Computed values

Formula & Space group & System & experiment & Method & Remark & Calculated bandgap [eV] \\
\hline
CoMn & Pmma, orthorhombic & -0.5% biaxial strain in the (001) plane & - & HSE06 & - & 0.0 \\
Mg$_{5}$O$_{6}$Zn & P-6m2, hexagonal & at 4 GPa & - & r2SCAN & - & 3.4 \\
As$_{2}$B$_{3}$InP$_{2}$ & Amm2, orthorhombic & - & - & PBEsol & - & 0.0 \\
CuHf2Bi3 & P-4m2 & - & - & r2SCAN & - & 0.0 \\
CaCl2 & Fm-3m & - & CaCl2 (Pnnm): band gap = 10.5 eV (single crystal, XPS and quantum yield) & GW (G0W0 from r2SCAN) & - & 7.5 \\
Ca$_{3}$SSe$_{2}$ & P-3m1, trigonal & at 2 GPa & - & HSE06 & - & 3.0 \\
Ca$_{2}$SSe & R-3m, rhombohedral & +1.5% uniaxial strain along [0001] & - & MS-PBEl & - & 2.7 \\
Cu6InSn & Fm-3m & - & - & HSE06 & - & 0.0 \\
Cd$_{4}$SSe$_{2}$Te & R3m, rhombohedral & +1% biaxial strain in the (10-10) plane & - & HISS & - & 1.1 \\
InSnF5 & Immm & +1.5% biaxial strain in the (001) plane & - & AM05 & - & 1.7 \\
chalcopyrite cadmium silicon arsenide & - & - & band gap = 1.6 eV & PBEsol & doubtful: two programs disagree under PBEsol & 0.6 \\
AuLuPtRh & Pmmm, orthorhombic & - & - & LDA & - & 0.0 \\
CN$_{2}$Nb$_{3}$ & Ima2, orthorhombic & - & - & r2SCAN & - & 0.0 \\
Hg4S3Te & P-4m2 & on the lattice of Cd4S3Te & - & B1WC & doubtful: the k-mesh, or the interpolation on it, may be too coarse & 0.4 \\
Mg$_{2}$STe & I-42d, tetragonal & at 2 GPa & - & HSE06 & - & 3.5 \\
Cu$_{2}$HgPbS$_{2}$Te$_{2}$ & Fmm2, orthorhombic & - & - & HSE06 & - & 0.0 \\
ClO$_{3}$ScSr$_{2}$ & P4/nmm, tetragonal & +3% uniaxial strain along [110], other dimensions held & - & r2SCAN & - & 4.5 \\
Cu$_{3}$K$_{3}$P$_{2}$ & R-3m, rhombohedral & at 1 GPa & - & DD-PBE0 & - & 2.2 \\
SiSe$_{2}$ (silicon diselenide) & Fdd2, orthorhombic & - & SiSe2 (phase not stated): band gap = 2.4 eV & WC & - & 2.1 \\
Mg6Al2N & Fm-3m & - & - & HSEsol+SOC & - & 0.0 \\
rutile germanium dioxide & - & +2% biaxial strain in the (110) plane, other dimensions held & unstrained GeO2 (rutile, P42/mnm): band gap = 4.68 eV & PBE0 & - & 3.8 \\
In$_{5}$P$_{4}$Sb & Imm2, orthorhombic & -3.6% biaxial strain in the (100) plane, other dimensions held & - & r2SCAN+D3(BJ)-ATM+SOC & - & 0.8 \\
BiK$_{2}$LaS$_{4}$ & P2/m, monoclinic & - & - & r2SCAN & - & 2.4 \\
In$_{2}$NiY & Cmcm, orthorhombic & - & - & PBEsol & - & 0.0 \\